Computed values

Compound	Space group	Case	Theory	Remark	Result	experiment
SiSn	P6_3mc	-	r²SCAN	-	volume 27.2 Å³/atom	-
Bi3SbTe6	-	2D form, in-plane εxx = εyy = -1.5%	HSE06	-	electron affinity 3.96 eV	-
Ag	Fm-3m	-	PBEsol	-	bulk modulus 120 GPa	bulk modulus = 104 GPa (single crystal, 300 K, ultrasonic pulse-echo)
SnBr4 (tin(IV) bromide)	P2_1/c	shear strain of +2.25% between the [010] and [001] directions	r2SCAN+D3(BJ)	-	energy relative to the unstrained cell 0.273 meV/atom; shear stress 0.107 GPa	-
GaAlN2	P3m1	-0.5% biaxial strain parallel to (0001)	PBE	-	electron effective mass 0.23 m_e	-
Sb6SSe2Te6	-	2D form	PBE+D3(BJ)	-	calculated smallest direct gap 0.877 eV	-
TiSi2C3	P3m1	under biaxial strain of -2.25% in the (0001) plane, other dimensions fixed	HSE06	-	calculated smallest direct gap 1.798 eV	-
C7Sn	Cm	-	MACE-MPA-0 (machine-learned potential)	-	lowest optical phonon at the zone centre (negative if imaginary) 84.61 cm⁻¹	-
BaAl2ZrO6	P4/mmm	-	r²SCAN	-	electron effective mass 0.65 m_e	-
Zr2HfTiO8	P1	-	HSE06	-	calculated smallest direct gap 4.629 eV	-
HfGe2Si3N8	C2	-	PBEsol	-	elastic Debye temperature 605.2 K	-
Zn2SSe	R3m	-	PET-OMAD-S+D3(BJ) (machine-learned potential)	-	volume 20.1 Å³/atom	-
monoclinic hafnium oxide	P2_1/c	under biaxial strain of +2.4% in the (001) plane, other dimensions fixed	r²SCAN	-	mean distance to the nearest neighbour 2.098 Å; shortest distance from Hf to its first shell of neighbours 2.066 Å; longest distance from Hf to its first shell of neighbours 2.305 Å	-
tetragonal SiS2	I-42d	+1.5% biaxial strain in the (001) plane	LDA	-	strain normal to the (001) plane -1.775 %	-
rock-salt MgSe	Fm-3m	-	PBEsol	-	density 4.242 g/cm³; mean distance to the nearest neighbour 2.724 Å; lattice constant a 5.448 Å; shortest distance from Mg to another atom 2.724 Å	density = 4.21 g/cm³ (rock salt), a = 5.45 Å (rock-salt, 298 K)
In2AlP2As	P3m1	-	r²SCAN	-	calculated smallest direct gap 1.447 eV	-
PtIrGeSi	P4mm	-	PET-OMat-S (machine-learned potential)	-	lowest optical phonon at the zone centre (negative if imaginary) 78.11 cm⁻¹	-
cubic barium zirconate	Pm-3m	optimized at 8 GPa from an Amm2 starting geometry	PBEsol	-	volume 14.1 Å³/atom	BaZrO3 (Pm-3m) at ambient pressure: volume = 14.73 Å³/atom (diffraction)
ZnSe	F-43m	on the lattice of ZnS	HSE06	-	calculated smallest direct gap 3.240 eV	unstrained ZnSe (wurtzite, P63mc): band gap = 2.8 eV (300 K, direct)
TiGe	P6_3/mmc	-	PET-MAD-S 1.6 (machine-learned potential)	-	volume 21.8 Å³/atom	-
MoWO6	P4/mmm	+1.5% biaxial strain parallel to (001)	PBE	without LO-TO splitting	highest zone-center phonon 895 cm-1	-
InYAl2N4	P-42m	-	HSE06@PBE	-	calculated smallest direct gap 2.963 eV	-
ZrWO5	I4mm	-	r2SCAN+rVV10	doubtful: it includes the strain energy of another functional's geometry	formation energy -2.73 eV/atom	-
L10 TiGa	P4/mmm	+2.4% biaxial strain in the (001) plane, other dimensions held	PBEsol	-	density of states within about 0.2 eV of the Fermi level 0.751 states/eV per atom; mean Fermi velocity 4.084 10⁵ m/s; energy relative to the unstrained cell 13.75 meV/atom	-
WAl3	I4/mmm	-	PET-MAD-S 1.6 (machine-learned potential)	-	lowest optical phonon at the zone centre (negative if imaginary) 186.9 cm⁻¹	-
VAlO3	R3c	antiferromagnetic order between adjacent (0001) planes	LDA	-	magnetic moment 0.00 μB/atom	-
MgCdCo4O6	P3m1	+0.75% biaxial strain parallel to (0001)	PET-OMat-S (machine-learned potential)	-	volume 13.1 Å³/atom	-
Cs2CuPBr6	P4/mmm	-	WC	doubtful: it includes the strain energy of another functional's geometry	formation energy -1.13 eV/atom	-
TaWN2	P3m1	lattice fixed to that of MoWN2	LDA	-	density of states within about 0.4 eV of the Fermi level 0.360 states/eV per atom	-
InAsO4	Cmmm	-	r²SCAN	-	formation energy -1.44 eV/atom	InAsO4 (phase not stated): formation enthalpy = -233.8 kcal/mol (298 K)
TlGaTe2	I4/mcm	-	PET-OMAD-S (machine-learned potential)	-	volume 29.4 Å³/atom	volume = 30.48 Å³/atom (diffraction)
2H-zinc sulfide	-	-	PBE	-	hole mass (harmonic mean over directions) 0.449 m_e	hole mass = 0.49 m_e (in the basal plane, top)